Computed values

According to GGA-PBEsol, wurtzite AlAs (space group No. 186) (+2.4% biaxial strain in the (10-10) plane) has a static k value of 12.0. Experimentally, unstrained AlAs (F-43m) has a static permittivity of 10.06 (300 K, derived from the measured refractive index).

At the GGA-PBEsol level, cubic perovskite RbZnF₃ shows a static k value of 8.2.

According to GGA-PBE, Ag₂AlGaSe₄ (space group No. 82) (remark: doubtful) has a static k value of 11.3.

According to GGA-PBEsol, Cs₂ClBr (space group No. 123) (+3% biaxial strain in the (001) plane) has a static k value of 11.7.

At the GGA-PBEsol level, GeZrO4 (space group Cmmm) shows a static k value of 24.4.

According to DFT-LDA, AlInN₂ (space group No. 156) (remark: doubtful) has a static k value of 10.5.

At the GGA-PBEsol level, β-Li₃PO₄ shows a static k value of 5.5.

According to GGA-PBEsol, CuAu-ordered GaAlN₂ (+3% biaxial strain in the (110) plane) has a static k value of 9.8.

At the GGA-PBEsol level, Mg₅Zn₂O₇ (space group No. 12) (+4.5% uniaxial strain along [010]) shows a static k value of 19.5.

At the DFT-LDA level, Al₂PAs (space group No. 156) (+3% uniaxial strain along [0001]) shows a static k value of 11.1.

At the GGA-PBEsol level, rock-salt CsCl (space group Fm-3m) (-1% uniaxial strain along [110]) shows a static k value of 6.0. As measured, unstrained CsCl (phase not stated) has a static permittivity of 7.2 (single crystal, low frequency).

According to GGA-PBEsol, MgZnO2 (space group P3m1) (at 5 GPa) has a static k value of 7.2.

At the GGA-PBEsol level, ThHf₂O₆ (space group No. 12) shows a static k value of 16.7.

At the GGA-PBE level, ZnTe (-1.6% uniaxial strain along [001]) (remark: doubtful) shows a static k value of 12.0. When unstrained ZnTe (F-43m) is measured, the static permittivity is 9.7.

According to GGA-PBEsol, alpha-quartz SiO2 (space group P3221) (+1.5% uniaxial strain along [1-100]) has a static k value of 4.6. Measurements on unstrained SiO2 (quartz, P3121) find a static permittivity of 4.5 (approximate).

According to GGA-PBEsol, Ba2ZnMoO6 (space group Fm-3m) (at 16 GPa) has a static k value of 24.8.

According to GGA-PBEsol, AlSb (+4.5% biaxial strain in the (111) plane) (remark: doubtful) has a static k value of 15.0. In experiments on unstrained AlSb (F-43m), the static permittivity is 12.04.

At the GGA-PBE level, MgZn₃O₄ (space group No. 121) (-0.75% biaxial strain in the (001) plane) (remark: doubtful) shows a static k value of 8.9.

According to GGA-PBEsol, CdZnGa₄O₈ (space group No. 216) has a static k value of 11.6.

According to GGA-PBE, InHF₂ (space group No. 123) (+1.5% biaxial strain in the (001) plane) has a static k value of 12.3.

According to r2SCAN meta-GGA, alpha-LiH2N (space group I-4) (-3% biaxial strain in the (110) plane) has a static k value of 6.1.

At the GGA-PBE level, Ga₂PAs (space group No. 156) (remark: doubtful) shows a static k value of 14.5.

According to GGA-PBE, wurtzite BN (-1.5% biaxial strain in the (0001) plane) has a static k value of 6.8. Experimentally, unstrained BN (phase not stated) has a static permittivity of 7.1.

At the GGA-PBEsol level, K2NiF4-type Ca₂SiO₄ shows a static k value of 15.7.